DFT results

HSE12s run on HfWO4 (I41md) (remark: doubtful) finished: calculated smallest direct gap = 1.129 eV
optB88-vdW run on tetragonal InGa2Al2As5 (I-4m2), +3% uniaxial strain along [110] finished: calculated smallest direct gap = 0.376 eV
HSE06 run on rhombohedral CsPbCl3 (R-3c) finished: calculated smallest direct gap = 3.131 eV
HSE06 run on tetragonal ZnHfN2 (I41/amd) finished: calculated smallest direct gap = 2.405 eV
rSCAN run on monoclinic ordered PbS0.2Te0.8 (C2/m) finished: calculated smallest direct gap = 0.947 eV
HSE06 run on LaAgCdP2 (P3m1) finished: calculated smallest direct gap = 1.533 eV, hole mass (harmonic mean over directions) = 0.243 m_e
HSE06 run on LiAgAl2S4 (I-4) finished: calculated smallest direct gap = 4.131 eV
HSE06 run on Pb2AlTaO6 (Fm-3m) finished: calculated smallest direct gap = 3.784 eV
DD-r²SCANH run on SiSSe (C2/m), -4.5% biaxial strain in the (001) plane, other dimensions held finished: calculated smallest direct gap = 4.449 eV
DD-r²SCANH run on Sc3YO6 (P3m1) finished: calculated smallest direct gap = 6.516 eV
evGW0@r²SCAN run on rhombohedral Zn2SnSiO6 (R3) finished: calculated smallest direct gap = 5.086 eV
PBEsol run on A-type Y2O3 (P-3m1) finished: calculated smallest direct gap = 4.533 eV [measured: Y2O3 (Ia-3): band gap 5.6 eV (approximate)]
rSCAN run on tetragonal Mg2CuGaSe4 (I-42m), +2.4% uniaxial strain along [110] finished: calculated smallest direct gap = 1.346 eV
optB88-vdW run on tetragonal Pb6HgSe7 (I4/mmm) (remark: doubtful: the gap is so narrow that the bands may be crossed or inverted) finished: calculated smallest direct gap = 0.511 eV
HSE06+D3 run on AuS2I (C2221) finished: calculated smallest direct gap = 1.243 eV
evGW0@r²SCAN run on rhombohedral ordered In0.5Al0.5N (R3m), +1.5% biaxial strain in the (10-10) plane finished: calculated smallest direct gap = 1.811 eV [measured: In0.5Al0.5N (alloy, wurtzite, P63mc): optical gap 2.56 eV (film, sputtered on sapphire, degenerate n-type 10^20-10^21 cm-3, Burstein-Moss shifted)]
r2SCAN run on cooperite (PtS) (remark: doubtful: two programs disagree under PBEsol) finished: calculated smallest direct gap = 0.694 eV [measured: optical gap 0.8 eV (tetragonal, B17, polycrystal)]
HSE06+D3(BJ) run on 1T-SnSe2 (P-3m1), +2.25% uniaxial strain along [1-100] finished: calculated smallest direct gap = 1.681 eV [measured: unstrained SnSe2 (CdI2 type, P-3m1): smallest direct gap 1.62 eV (single crystal, 300 K, forbidden direct transitions, optical absorption edge)]
LDA run on rhombohedral Na2PbSnCl6 (R3) finished: calculated smallest direct gap = 3.309 eV
HISS run on trigonal InAl2N3 (P3m1), +2.25% biaxial strain in the (10-10) plane finished: calculated smallest direct gap = 2.584 eV
PBE0-1/3 run on trigonal GaAl2P2As (P3m1), at 1 GPa finished: calculated smallest direct gap = 3.881 eV
evGW0@r²SCAN run on tetragonal AgGaSe2 (P-4m2), +0.8% uniaxial strain along [110] finished: calculated smallest direct gap = 0.867 eV [measured: unstrained AgGaSe2 (I-42d): band gap 1.83 eV]
HSE06 run on KAuSe2 (P4/mbm), -3% biaxial strain in the (100) plane, other dimensions held finished: calculated smallest direct gap = 2.014 eV, energy relative to the unstrained cell = 12.24 meV/atom, mean in-plane stress, positive in tension = -2.424 GPa
HSE06 run on rhombohedral CdHfO3 (R-3), on the lattice of MgHfO3 finished: calculated smallest direct gap = 5.483 eV